- KFeSi2O6 [C2]: r2SCAN+U formation enthalpy -2.60 eV per atom
- trigonal CaEu2Te3 [#164]: r2SCAN+U, with Eu²⁺ and U = 5 eV lowest empty 4f level in r2SCAN+U 9.4 eV, position of the highest occupied 4f level (r2SCAN+U) -0.9 eV
- W2MoTe6 [Cmcm]: r2SCAN+rVV10 formation enthalpy -0.16 eV per atom
- trigonal NiTeSe [#156]: derived from a Pourbaix diagram (r2SCAN, with tabulated energies of ions and oxides) highest energy above the Pourbaix hull per Ni atom at pH 0 for potentials from −0.2 to 0.2 V 0.51 eV
- monoclinic Na3NiCoMnO6 [#8]: r2SCAN+U average volume per atom 9.8 Å^3/atom
- orthorhombic CaTeO4 [#60]: DFT-r2SCAN average volume per atom 13.8 Å^3/atom [measured: CaTeO4 (Pna21): volume = 16.87 Å³/atom (293 K, diffraction)]
- Li2FeO3 [C2/m]: DFT-r2SCAN mass density 3.89 g/cm3, ΔE vs. competing phases 12 meV per atom, atomization energy per atom 4.61 eV per atom
- LiSrBi [P63/mmc]: DFT-r2SCAN mass density 5.67 g/cm3, ΔE vs. competing phases 9 meV per atom, atomization energy per atom 2.88 eV per atom
- cubic Fe3AuN [#221]: DFT-PBE formation enthalpy -0.07 eV per atom
- tetragonal La2YMn3P3O3 [#129]: DFT-r2SCAN average volume per atom 17.5 Å^3/atom
- BaPa2O6 [P-3m1]: DFT-r2SCAN average volume per atom 14.8 Å^3/atom
- Pb3FeAs8O24 [P2/m]: r2SCAN+U+rVV10 mass density 6.39 g/cm3, ΔE vs. competing phases 27 meV per atom
- rhombohedral Ac3SnS3 [#155]: DFT-HSE06 calculated smallest valence-to-conduction band separation at the same k-point 0.83 eV
- hexagonal RbHgBi [#194]: DFT-r2SCAN formation enthalpy -0.40 eV per atom
- Cs2AgSbCl6 double perovskite [#225]: r2SCAN+rVV10 mass density 3.93 g/cm3, ΔE vs. competing phases -14 meV per atom, atomization energy per atom 3.13 eV per atom
- tetragonal Sr2VReO6 [#139]: DFT-r2SCAN average volume per atom 12.0 Å^3/atom
- double perovskite Cs2BiInBr6: vdW-DF-cx average volume per atom 40.1 Å^3/atom
- orthorhombic LiSb(BF4)F3 [#31]: DFT-PBE mass density 2.74 g/cm3, ΔE vs. competing phases 35 meV per atom, atomization energy per atom 4.55 eV per atom
- trigonal Ba3ThPo2O9 [#164]: DFT-HSE06 net spin moment 0.00 μ_B/atom
- LiNiFeF5 [C2/c]: r2SCAN+U net spin moment 0.00 μ_B/atom
- Ra2YInO5 [P4/nmm]: DFT-r2SCAN formation enthalpy -2.74 eV per atom
- triclinic AuAsF8 [#2]: r2SCAN+D4 crystal lattice energy 154.6 kJ/mol
- PbSb2O6-type SrSb2O6 [P-31m]: r2SCAN+rVV10 net spin moment 0.00 μ_B/atom
- Zr2Be2S [P-6m2]: DFT-r2SCAN shear modulus G 73 GPa, Young's modulus of elasticity 184 GPa
- vacancy-ordered double perovskite Rb2SnBr6: DFT-HSE06 calculated energy band gap 2.05 eV
- monoclinic RbFeCl4 [#11]: r2SCAN+U+rVV10 mass density 2.72 g/cm3
- orthorhombic MnMo2O4 [#46]: DFT-r2SCAN maximum on-site magnetic moment 3.93 μ_B, net magnetization 0.00 T
- BaPdP [P213]: DFT-r2SCAN mass density 6.34 g/cm3, ΔE vs. competing phases -97 meV per atom, atomization energy per atom 4.28 eV per atom, D(E_F) 0.31 per eV per atom
- MnAl2O4 spinel [#227], transition: Néel: PBE force theorem Weiss constant θ from force-theorem J_ij -329 K, magnon bandwidth W (force theorem) 17 meV, spin-wave velocity c from force-theorem calculations 4.7 km/s [measured: Curie-Weiss temperature = -143 K (spinel, 6% Mn on B site, magnetic susceptibility)]
- trigonal Eu2H3Cl [#164]: DFT-r2SCAN average volume per atom 15.8 Å^3/atom
- tetragonal LaOsSi [#129]: r2SCAN+rVV10 average volume per atom 21.4 Å^3/atom
- monoclinic Ba4MnNbO9 [#3]: r2SCAN+U formation enthalpy -2.74 eV per atom